First-principles data

GFN1-xTB (tight binding) gives GeSi3 (R3m) (at 1 GPa) a calculated VBM–CBM gap of 0.3 eV. WC predicts that GdCoNi4 (Cmmm) (+1.5% uniaxial strain along [100], other dimensions held) has a calculated VBM–CBM gap of 0.0 eV. HSE06@PBE gives an atomically thin sheet of GeYSbSe4 a calculated VBM–CBM gap of 1.7 eV. DFT-HSE06 predicts that SnSc2Te4 (R-3m) (with the lattice vectors of GeSc2Te4) has a calculated VBM–CBM gap of 0.6 eV. PW91 predicts that Li2TaNbO6 (C2) (+3% uniaxial deformation along [001], cell otherwise fixed) has a calculated VBM–CBM gap of 3.9 eV. DFT-PBE predicts that Ti3Hf2C2N3 (Cm) (-4.5% biaxial strain in the (010) plane, other dimensions held) has a calculated VBM–CBM gap of 0.0 eV. optB88-vdW predicts that cubic hafnium pyrovanadate (Pa-3) has a calculated VBM–CBM gap of 2.6 eV. DFT-PBEsol predicts that LaAl2B (P6222) (+1% axial strain in the [11-20] direction) has a calculated VBM–CBM gap of 0.0 eV. HSE06@PBE predicts that GeSi2O6 (C2) has a calculated VBM–CBM gap of 6.7 eV. DFT-r2SCAN predicts that BiAlO3 (I4/mcm) has a calculated VBM–CBM gap of 2.1 eV. rev-vdW-DF2 gives Zn4HfSiO8 (I-4) a calculated VBM–CBM gap of 2.5 eV. LDA (VWN) gives LaNiGa2 (Cmmm) a calculated VBM–CBM gap of 0.0 eV. PBE+D4 gives CdCl2 (R-3m) (+1.5% biaxial strain in the (0001) plane) a calculated VBM–CBM gap of 3.3 eV. Measurements on unstrained CdCl2 (R-3m) find a band gap of 6.4 eV (single crystal, near-normal-incidence reflectance). PBE0@PBE gives Mg2In2O5 (C2/m) a calculated VBM–CBM gap of 4.1 eV. DFT-PBE predicts that ZrMoSi2 (Pmmm) has a calculated VBM–CBM gap of 0.0 eV. GW (G₀W₀@PBEsol) gives SiGe (Pmma) (at 6 GPa) a calculated VBM–CBM gap of 0.7 eV. When Si0.5Ge0.5 (alloy, amorphous) is measured, the optical gap is 1.43 eV (film, hydrogenated a-Si,Ge:H, about 50 at.% Ge, magnetron sputtered, Tauc plot). DFT-PBE gives CdIn (P-6m2) a calculated VBM–CBM gap of 0.0 eV. GW (G₀W₀@LDA) gives HfNF (F-43m) (-3.6% uniaxial deformation along [111], cell otherwise fixed) (remark: doubtful: the step to a band edge, which was taken from another method's bands, may not hold here) a calculated VBM–CBM gap of 5.6 eV. PBE0 gives HgZnSe2 (P63mc) a calculated VBM–CBM gap of 1.1 eV. HSE06@PBE gives ZrSSe (P-3m1) a calculated VBM–CBM gap of 1.3 eV. As measured, it has a band gap of 1.46 eV (single crystal, n-type, approximate). DFT-PBE predicts that Zn2SeTe (P3m1) (under biaxial strain of +1.5% in the (11-20) plane) has a calculated VBM–CBM gap of 0.3 eV. As measured, unstrained ZnSe0.5Te0.5 (alloy, F-43m) has a band gap of 2.3 eV. DFT-PBEsol predicts that InPb3 (Fm-3m) has a calculated VBM–CBM gap of 0.0 eV. DFT (LDA) predicts that SrGeS3 (R3m) has a calculated VBM–CBM gap of 0.2 eV. HSEsol gives Ga5P3As2 (R3m) (under biaxial strain of +2.4% in the (0001) plane) a calculated VBM–CBM gap of 1.3 eV. When unstrained GaAs0.4P0.6 (alloy, F-43m) is measured, the band gap is 2.1 eV (300 K). DFT-PBEsol predicts that FeBiCl (Pmn21) has a calculated VBM–CBM gap of 0.0 eV. HSE06@PBE gives zinc-blende GaN (F-43m) (+2.4% biaxial strain in the (110) plane, other dimensions held) a calculated VBM–CBM gap of 2.6 eV. In experiments on unstrained GaN (zincblende, F-43m), the band gap is 3.3 eV (0 K, direct). HSE06@PBE gives Si2CO6 (C222) a calculated VBM–CBM gap of 7.9 eV. PBE0@PBE predicts that silicon dioxide (I41/amd) has a calculated VBM–CBM gap of 8.9 eV. Experimentally, SiO2 (phase not stated) has a band gap of 9.1 eV (298 K). DFT (LDA) predicts that Ni3Pd (Fm-3m) (at 5 GPa) has a calculated VBM–CBM gap of 0.0 eV. HSE06@PBE gives magnesium silicon phosphide (Pna21) a calculated VBM–CBM gap of 2.5 eV. In experiments on MgSiP2 (chalcopyrite, I-42d), the band gap is 2.34 eV (UV-vis-NIR transmittance). DFT-r2SCAN predicts that Sc2AlGaO6 (Cm) has a calculated VBM–CBM gap of 3.5 eV. HSE06@PBE predicts that Zn4GeSiO8 (I-4) (shear strain of +2.4% between the [001] and [100] directions) has a calculated VBM–CBM gap of 4.2 eV.